We ran r2SCAN+rVV10 on Cu2BeSnTe4 in I-42m and found that its calculated energy band gap is 0.00 eV.
We ran DD-r2SCANH with spin-orbit coupling on Sc2GeO5 in C2/c and found that its calculated energy band gap is 7.32 eV.
We ran r2SCAN on HfTa3N4 in Pm-3m and found that its calculated energy band gap is 0.00 eV.
When Cu2CdSnSeS3 in Cm is calculated with HSEsol, the calculated energy band gap is 1.04 eV.
When pyrochlore Mn2In2O7 is calculated with HSE06, the calculated energy band gap is 2.64 eV.
As measured, GaP (wurtzite, P63mc) has a band gap of 2.13 eV (nanostructure, 4 K). We ran G0W0 with spin-orbit coupling on wurtzite gallium phosphide in P6_3mc and found that its calculated energy band gap is 2.34 eV.
When Ta2O2(Se2O5)(SeO3)2 in Pc is calculated with r2SCANh, the calculated energy band gap is 3.91 eV.
We ran HSE06 on PbLu2Te4 in P2/m and found that its calculated energy band gap is 1.68 eV.
We ran HSE06 on AgCd2AlSe4 in I-42m and found that its calculated energy band gap is 1.85 eV.
When Ag3Te2 in C2/m is calculated with HSE06, the calculated energy band gap is 0.20 eV.
We ran HSE06 on Mg2HgF6 in P42/mnm and found that its calculated energy band gap is 4.80 eV.
When ScTi4N5 in Immm is calculated with r2SCAN, the calculated energy band gap is 0.00 eV.
When Pr2Ga in Pnma is calculated with r2SCAN+rVV10 (remark: 4f levels left out), the calculated energy band gap is 0.00 eV.
When Ga2SiS in I-42d is calculated with evGW0, the calculated energy band gap is 2.38 eV.
When Ba3SrNb2O9 in P6_3/m is calculated with an optimally tuned hybrid with spin-orbit coupling, the calculated energy band gap is 5.92 eV.
When MgAl2Ge2O8 in P-1 is calculated with HSE06, the calculated energy band gap is 5.64 eV.
We ran HSE06 on SmZnPO in R-3m (remark: 4f levels left out) and found that its calculated energy band gap is 2.02 eV.
When CuMg2GaS4 in Pmn2_1 is calculated with DD-RSH-CAM with spin-orbit coupling, the calculated energy band gap is 4.06 eV.
When SrB2O4 in Pbcn is calculated with HSE06, the calculated energy band gap is 6.83 eV.
We ran r2SCANh on RbN3 (rubidium azide) in P4/mmm and found that its calculated energy band gap is 5.01 eV.
When Ti4NbIn3 in P4/mmm is calculated with r2SCAN, the calculated energy band gap is 0.00 eV.
When SrCe(PO4)2 in C2/m is calculated with HSE06, the calculated energy band gap is 3.09 eV.
We ran r2SCAN on Hg3GeO4 in P1 and found that its calculated energy band gap is 2.25 eV.
As measured, La2S3 (phase not stated) has a band gap of 3.0 eV. We ran DD-r2SCANH with spin-orbit coupling on La2S3 (lanthanum sulfide) in Pnma and found that its calculated energy band gap is 2.02 eV.